DFT results

In experiments on unstrained CuAlS2 (I-42d), the highest zone-centre phonon is 446 cm⁻¹ (single crystal, 300 K, Raman scattering).
Task: estimate the DFT (PBEsol) result for copper aluminum sulfide (P6₃/mmc) (-1.2% uniaxial strain along [11-20]) (remark: without LO-TO splitting).
Answer: top zone-centre optical mode 502 cm-1

Q: What does PET-MAD-S 1.6 (machine-learned potential) give for AlB2-type titanium diboride (P6/mmm) (+2.4% biaxial strain in the (10-10) plane, other dimensions held) (remark: without LO-TO splitting)?
A: The top zone-centre optical mode is 786 cm-1.

Task: estimate the PET-OMat-S (machine-learned potential) result for CdGaBiSe (cadmium gallium bismuth selenide) (R3m) (remark: without LO-TO splitting).
Answer: top zone-centre optical mode 204 cm-1

Task: estimate the HSE06 hybrid DFT result for MgHgZn₂Te₄ (magnesium mercury zinc telluride) (P3m1) (-1% biaxial strain in the (0001) plane) (remark: without LO-TO splitting).
Answer: top zone-centre optical mode 276 cm-1

Q: What does DFT (PBEsol) give for Cs₃LaIn₂S₆ (cesium lanthanum indium sulfide) (Cm) (remark: without LO-TO splitting)?
A: The top zone-centre optical mode is 268 cm-1.

Q: What does r2SCAN meta-GGA give for rock-salt tantalum monocarbide (-1.5% biaxial strain in the (110) plane, other dimensions held) (remark: without LO-TO splitting)?
A: The top zone-centre optical mode is 591 cm-1.

Q: What does DFT (PBEsol) give for Ba₂RuZnO₆ (barium ruthenium zinc oxide) (Fm-3m) (-1% uniaxial strain along [111]) (remark: not the ground state; without LO-TO splitting)?
A: The top zone-centre optical mode is 721 cm-1.

Q: What does PET-OMat-S (machine-learned potential) give for In₂SSe₂ (Imm2) (remark: without LO-TO splitting)?
A: The top zone-centre optical mode is 326 cm-1.